Calculated properties

| Formula | Space group | Case | Functional | Result | measured |
|---|---|---|---|---|---|
| SrSn$_2$ | P6/mmm, no. 191 | - | LDA | wavenumber of the lowest-lying optical phonon at the Brillouin zone centre (negative if imaginary) -32.43 cm⁻¹ | - |
| h-BN | P6$_3$/mmc, no. 194 | ε_[11-20] = -3%, uniaxial | LDA | calculated lowest direct bandgap 3.441 eV | BN (hexagonal (h-BN), P63/mmc): smallest direct gap = 6.4 eV (film, 300 K, photocurrent spectroscopy) |